- GeO2 (germanium oxide) (I-4m2): MACE-MPA-0 (machine-learned potential) V/N 17.9 Å3/atom; vs experiment: GeO2 (P42/mnm): volume 9.26 Å³/atom (diffraction)
- Al3 Cu3 Ir2 (P-6m2), external pressure of 2 GPa: PBE V/N 14.7 Å3/atom
- As3 Cs1 Hg1 O6 (R3), ε_biax = -1% in the (0001) plane: r2SCAN V/N 19.7 Å3/atom
- TaW2MoS8 (Pmm2): PBE+D3(BJ) V/N 17.6 Å3/atom
- Zn2SeTe (P3m1): SevenNet-0 (machine-learned potential) V/N 26.6 Å3/atom
- SrTiO3 (Amm2): LDA (remark: doubtful) V/N 11.5 Å3/atom; vs experiment: SrTiO3 (Pm-3m): volume 11.91 Å³/atom (diffraction)
- AlB3N4 (Pmm2), at 4 GPa: GFN1-xTB (tight binding) V/N 9.6 Å3/atom
- wurtzite AlP (P63mc): PBE V/N 20.9 Å3/atom
- Al3 As2 Sb1 (I-4m2), +0.75% strain applied along the [001] axis: AM05 V/N 25.1 Å3/atom
- Cd1 Se4 Zn3 (P-43m): PBEsol V/N 23.8 Å3/atom
- As2 Ba1 Co1 Mn1 (I-4m2): LDA (remark: doubtful) V/N 18.7 Å3/atom
- In4AlSb5 (Imm2), at 1 GPa: PBEsol V/N 32.8 Å3/atom
- F8 Li6 Mg1 (Fm-3m), ε_biax = -1% in the (110) plane: PET-MAD-S 1.6 (machine-learned potential) V/N 8.8 Å3/atom
- CoNi2Si6 (Immm): GFN1-xTB (tight binding) V/N 14.4 Å3/atom
- Bi1 Li1 O2 (R-3m): LDA V/N 13.0 Å3/atom; vs experiment: Bi1 Li1 O2 (Ibam): volume 14.51 Å³/atom (diffraction)
- Sn2Ge7Si3 (P3m1): MACE-MPA-0 (machine-learned potential) V/N 24.5 Å3/atom
- In5 P1 Sb4 (R3m): PBE V/N 34.5 Å3/atom
- Nb1 Si2 Ta1 (R-3m), external pressure of 8 GPa: PBEsol V/N 15.9 Å3/atom
- 51R-SiC (R3m), +0.75% uniaxial strain along [0001]: PBEsol V/N 10.4 Å3/atom; vs experiment: unstrained SiC (51-layer polytype, R3m): volume 10.34 Å³/atom (diffraction)
- CsPbCl3 (cesium lead trichloride) (R3m): PET-OMat-S (machine-learned potential) V/N 37.7 Å3/atom; vs experiment: CsPbCl3 (Pm-3m): volume 35.22 Å³/atom (diffraction)
- Ag3PS4 (silver tetrathiophosphate) (Pmn2_1), ε_biax = +1.2% in the (001) plane: r2SCAN V/N 21.5 Å3/atom; vs experiment: unstrained Ag3PS4 (Pmn21): volume 21.32 Å³/atom (diffraction)
- Ag1 Bi2 Br1 S3 (P2_1/m), -2.4% strain applied along the [100] axis: SevenNet-0 (machine-learned potential) V/N 24.7 Å3/atom
- Mo2 N3 V1 (P-3m1): PBE V/N 9.7 Å3/atom
- GaAlP2 (P3m1), +0.75% uniaxial strain along [11-20]: PET-OMat-S (machine-learned potential) V/N 21.0 Å3/atom